First-principles data

## rhombohedral IGZO in R3m, rhombohedral, -1% [0001] uniaxial strain
PET-OMat-S (machine-learned potential) results
volume per atom: 12.1 Å3/atom

## NaI in Pm-3m
PBE results
volume per atom: 33.6 Å3/atom
experiment: NaI (Fm-3m): volume 33.90 Å³/atom (diffraction)

## cubic BaBiNaO<sub>6</sub>Sn in F-43m, cubic
SevenNet-0 (machine-learned potential) results
volume per atom: 14.8 Å3/atom

## orthorhombic mercury(I) tellurite in Pma2, orthorhombic, under an applied pressure of 1.5 GPa
r²SCAN+D3(BJ) results
volume per atom: 18.3 Å3/atom
experiment: Hg2TeO3 (Pma2) at ambient pressure: volume 19.69 Å³/atom (diffraction)